Calculated properties

Calculations on rutile SnO2 in P42/mnm (+3.6% biaxial strain in the (001) plane, other dimensions held) with HSE06@PBE yield a theoretical smallest direct gap of 2.070 eV. Experiment gives unstrained SnO2 (P42/mnm) a band gap of 3.6 eV (bulk).
Calculations on hexagonal YAlO3 (+1.5% biaxial strain in the (11-20) plane) with vdW-DF-C09 yield an energy relative to the unstrained cell of 4.477 meV/atom and a mean in-plane stress, positive in tension of 4.121 GPa.
Calculations on TcN in Pm-3m, no. 221 with DFT (PBEsol) yield a density of states within about 0.2 eV of the Fermi level of 0.657 states/eV per atom.
Calculations on Sc2In2Al3N7 in R3m, no. 160 (-1% biaxial strain in the (0001) plane) with DFT (PBEsol) yield a hole mass (harmonic mean over directions) of 0.629 m_e, an energy relative to the unstrained cell of 3.570 meV/atom and a mean in-plane stress, positive in tension of -5.379 GPa.
Calculations on NbV3O8 in Cmmm with DFT (PBE) (remark: doubtful: it includes the strain energy of another functional's geometry) yield a formation energy of -2.39 eV per atom.
With DFT (PBEsol), we obtain for ordered Zr0.25Ti0.75N in R-3m, no. 166 (-0.8% biaxial strain in the (0001) plane) a lattice constant a of 3.015 Å, a lattice constant c of 29.98 Å, a density of 6.140 g/cm³, a mean distance to the nearest neighbour of 2.124 Å, a shortest distance from Zr to its first shell of neighbours of 2.238 Å and a longest distance from Zr to its first shell of neighbours of 2.238 Å.
With DFT (PBEsol), we obtain for Ag2AuNbO4 in P-6m2, no. 187 (remark: doubtful: the k-mesh, or the interpolation on it, may be too coarse) a density of states within about 0.2 eV of the Fermi level of 0.174 states/eV per atom.
Calculations on ordered Ge0.25Si0.75 in Pmn21, no. 31 (+0.75% biaxial strain in the (001) plane) with MACE-MPA-0 (machine-learned potential) yield a lowest optical phonon at the zone centre (negative if imaginary) of 103.4 cm⁻¹.
Calculations on ZrS2 in P63mc, no. 186 with DFT (PBE) yield a hole mass (harmonic mean over directions) of 0.861 m_e.
Calculations on WMnFe4 in P63mc, no. 186 with SevenNet-0 (machine-learned potential) yield an elastic constant C44 of 57.49 GPa, a Poisson's ratio (Hill average) of 0.332, a longitudinal speed of sound in a polycrystal of 5.158 km/s, a transverse speed of sound in a polycrystal of 2.589 km/s and an elastic Debye temperature of 379.1 K.
With DFT (PBEsol), we obtain for Nb6AlSiC4 in P-6m2 (+3% shear strain between [11-20] and [1-100]) a mean distance to the nearest neighbour of 2.270 Å, a shortest distance from C to its first shell of neighbours of 2.151 Å and a longest distance from C to its first shell of neighbours of 2.238 Å.
Calculations on AlBP2 in P-4m2, no. 115 with PET-OMAD-S (machine-learned potential) yield a lowest optical phonon at the zone centre (negative if imaginary) of 169.0 cm⁻¹.
With DFT (PBEsol), we obtain for ZnCdCu4Si2Se8 in Pm a mean distance from the Zn site to its 4 nearest neighbours of 2.480 Å.
With PBE+D3(BJ), we obtain for CdCl2 in R-3m, no. 166 (+1% biaxial strain in the (0001) plane) a lowest optical phonon at the zone centre (negative if imaginary) of 126.1 cm⁻¹, a mean electronic relative permittivity of 3.466, a long-wavelength refractive index (mean over directions) of 1.862 and a birefringence (extraordinary less ordinary index) of -0.169. Measurements on unstrained CdCl2 (R-3m) find a refractive index of 1.714 (at 589 nm, least principal value).
With DFT (PBEsol), we obtain for Y3AlN4 in Cmmm, no. 65 an elastic Debye temperature of 606.2 K.
With SevenNet-0 (machine-learned potential), we obtain for TiO2 in P3221 a volume of 20.1 Å³ per atom. When TiO2 (P42/mnm) is measured, the volume is 10.41 Å³/atom (diffraction).